Simulation summary

Formula  Space group  System  Theory  Result  lab value
cubic Rb$_4$ClF$_3$  Pm$\bar{3}$m, cubic  -  PBEsol+D3  CBM effective mass 0.46 mₑ  -
L12 AuCu$_3$  -  at 12 gigapascals  PBEsol  bulk modulus B 235 GPa  AuCu3 (Pm-3m) at ambient pressure: bulk modulus = 152 GPa
trigonal Al$_3$NP$_2$  P3m1, trigonal  ε$_{biax}$ = -1.6% in the (11$\bar{2}$0) plane  PBEsol+D3(BJ)  strain energy E$_s$ 5.830 meV atom⁻¹; avg. in-plane stress (+ = tension) -3.564 GPa  -
rhombohedral HfZrC$_2$  R$\bar{3}$m, rhombohedral  -  PBEsol  lowest optical-branch frequency at the BZ center (negative for an imaginary mode) 165.5 cm⁻¹; phonon-limited basal-plane resistivity at 300 K 15.41 uOhm cm; ρ$_c$ (phonon-limited, 300 K) 15.14 uOhm cm; electron-phonon interaction constant lambda 0.176; electron mean free path at 300 K 22.55 nm  -
tetragonal Mg$_3$ZnO$_4$  I4/mmm, tetragonal  ε$_{biax}$ = +3.6% in the (001) plane  PBE  theoretical E$_g$ 2.39 eV  -
cubic CaPb$_3$  Pm$\bar{3}$m, cubic  -  PBE  E$_f$ -0.33 eV atom⁻¹  -
cubic ZnO  F$\bar{4}$3m, cubic  ε_[110] = +1.2%, uniaxial  PBE  directional harmonic mean hole mass ⟨1/m$_h$*⟩⁻¹ 0.339 mₑ; strain energy E$_s$ 0.565 meV atom⁻¹; longitudinal stress in uniaxial tension (+) or compression (−) 1.322 GPa  unstrained ZnO (wurtzite, P63mc): hole mass = 0.59 m_e
trigonal CaHgZnTe$_3$  P3m1, trigonal  -  HSE06@PBE  theoretical min. direct gap 1.171 eV  -
SnPbTe2  P4/mmm  -  PET-OMAD-S (machine-learned potential)  modulus of rigidity (Hill average) 21.03 GPa; Hill-averaged Young's modulus 54.22 GPa; frequency of the highest optical mode at Γ in the computed cell 83.18 cm⁻¹; enthalpy of mixing ΔH$_{mix}$ from the Fm$\bar{3}$m end members PbTe and SnTe 4.980 meV atom⁻¹; Poisson's ratio (Voigt–Reuss–Hill average) 0.289; polycrystalline longitudinal elastic wave velocity v$_l$ 3.082 km s⁻¹  -
calcite-type MgCO$_3$  -  +1.6% equibiaxial strain in (10$\bar{1}$0), other strain components zero  PBEsol  strain energy E$_s$ 3.175 meV atom⁻¹; avg. in-plane stress (+ = tension) 3.862 GPa  -
tetragonal Mo$_3$Ru$_2$Al  P4/mmm, tetragonal  -  PBEsol  c$_{33}$ 313.5 GPa; c$_{44}$ 151.8 GPa; direction-averaged ω$_p$ 5.991 eV; ħω_p,ab 6.920 eV; bare c-axis plasma frequency ω$_p$,c 3.450 eV; ⟨ρλ⟩ (orientational average) 7.715 10⁻¹⁶ Ω m²  -
B2 LuZn  -  -  PET-OMAD-S (machine-learned potential)  polycrystalline longitudinal elastic wave velocity v$_l$ 3.521 km s⁻¹; aggregate shear-wave velocity V$_S$ 1.933 km s⁻¹; Debye temperature (elastic) 236.0 K  -
cubic LiGa$_2$Sn  Fm$\bar{3}$m, cubic  at the lattice parameters of LiAg$_2$Sn  PBEsol  lowest optical-branch frequency at the BZ center (negative for an imaginary mode) 122.4 cm⁻¹  -
SbBN2  P-4m2  on the lattice of AlBN2  PBEsol  electronic density of states near the Fermi level (within about 0.2 eV) 0.362 states/eV per atom; average Fermi velocity 4.074 10⁵ m/s  -
trigonal CaZn$_2$As$_2$  P$\bar{3}$m1, trigonal  -  PBEsol  directional harmonic mean hole mass ⟨1/m$_h$*⟩⁻¹ 0.142 mₑ  -
cubic TiRuIrAl  F$\bar{4}$3m, cubic  -  PBEsol  volume per atom 13.7 Å3/atom  -